Ag3RbS2 (P-4m2, #115), at a pressure of 0.5 GPa by DFT (PBEsol) -> average volume per atom 22 A^3/atom; vs experiment: Ag3RbS2 (C2/m) at ambient pressure: volume = 23.08 Å³/atom (diffraction)
HfSi5Mo2Ru4 (I4/mmm) by PET-OMAD-S (machine-learned potential) -> elastic stiffness c44 100.6 GPa, polycrystalline Poisson's ratio ν (Hill average) 0.327, longitudinal wave velocity of the polycrystalline aggregate 6.190 km s⁻¹, polycrystalline transverse sound velocity 3.140 km s⁻¹, θD from elastic constants 440.9 K
NbRu (Pmmn, #59) by SG4 -> density of states within about 0.4 eV of the Fermi energy 1.204 states/eV per atom, direction-averaged Drude plasma frequency 6.197 eV, direction-averaged ρλ 5.792 10⁻¹⁶ Ω m²
Sc2Ge (P63/mmc, #194) by r2SCAN-L -> ΔEf -0.6 eV/atom
GaAl4N5 (Imm2, #44) by DD-r2SCANH -> calculated VBM–CBM gap 5.3 eV
O1-NiO2 by MACE-MPA-0+D3(BJ) (machine-learned potential) (remark: doubtful: it relaxed to a cell whose proportions differ from the given one's by over 8%) -> average volume per atom 11 A^3/atom
TaW2Ti (Imm2, #44) by DFT (PBEsol) -> polycrystalline transverse sound velocity 2.307 km s⁻¹, θD from elastic constants 305.1 K
B4PAsSb2 (Pmm2, #25), at a pressure of 6 GPa by r2SCAN+D4 -> average volume per atom 14 A^3/atom
CaPtFeSi2 (I-4m2, #119) by RPA@PBEsol (remark: doubtful: it includes the strain energy of another functional's geometry) -> ΔEf -0.7 eV/atom
Ca2Pt3Ag (R-3m, #166) by DFT (PBEsol) -> ρ0λ within the basal plane 14.08 10⁻¹⁶ Ω m², ρ × λ parallel to the c axis 15.49 10⁻¹⁶ Ω m², polycrystalline Poisson's ratio ν (Hill average) 0.309, longitudinal wave velocity of the polycrystalline aggregate 4.222 km s⁻¹, polycrystalline transverse sound velocity 2.218 km s⁻¹, θD from elastic constants 277.5 K
CaSiF6 (R-3, #148) by PET-MAD-S 1.6 (machine-learned potential) -> ΔEf -3.8 eV/atom; vs experiment: CaSiF6 (tetragonal): formation enthalpy = -2824 kJ/mol (298.15 K)
Cu2PdZn4 (I4/mmm, #139) by HSE06 hybrid DFT -> density of states within about 0.2 eV of the Fermi energy 0.202 states/eV per atom, arithmetic mean of the Voigt and Reuss shear moduli 40.58 GPa, aggregate Young's modulus Y (VRH) 107.4 GPa, elastic stiffness c11 163.5 GPa, elastic stiffness c12 47.72 GPa, elastic stiffness c13 92.99 GPa